MgZn2O3 in Cm, no. 8 by PBEsol (remark: doubtful: it includes the strain energy of another functional's geometry) => configurational energy relative to the ordered Cmc21 structure containing 33% unlike pairs -1.316 meV atom⁻¹
Pb2Hg3SeTe4 in Imm2, no. 44, applied [001]–[100] shear of +2.4% by PBE => calculated min. direct gap 0.645 eV
zinc-blende gallium antimonide in F-43m, no. 216, +2% equibiaxial strain in (001), other strain components zero by PBEsol => energy relative to the unstrained structure 7.178 meV atom⁻¹, average in-plane normal stress (+ tensile, − compressive) 2.136 GPa
InAl3N4 in P3m1, no. 156, at 15 GPa by PBEsol (remark: without LO-TO splitting) => highest Γ-point phonon frequency 876 cm^-1
NiSBr, sheet by HSE06 (remark: doubtful: this k-mesh is coarse for a metal) => work function Φ 5.42 eV
BiSbTe3, sheet, +1.5% biaxial strain in its plane by PBE+D3(BJ) => electron affinity χ 4.46 eV
CsSnClI2 in P4/mmm, no. 123 by MACE-MPA-0 (machine-learned potential) (remark: without LO-TO splitting) => highest Γ-point phonon frequency 57 cm^-1
cubic silicon nitride by PBEsol => relative energy E_rel (reference: P31c structure) 76.38 meV atom⁻¹
Cu2SnAg in P-6m2 by RPBE => formation energy 0.17 eV/atom
zinc-blende SiGe by r2SCAN => average volume per atom 21.5 A^3/atom
antiferrodistortive strontium titanate by LDA (remark: without LO-TO splitting) => highest Γ-point phonon frequency 857 cm^-1 [observed: SrTiO3 (cubic perovskite, Pm-3m): highest zone-centre phonon 546.1 cm⁻¹ (single crystal, 300 K, FTIR reflectivity)]
CaMg4Sc in R3m, no. 160 by r2SCAN (remark: doubtful: it includes the strain energy of another functional's geometry) => formation energy -0.03 eV/atom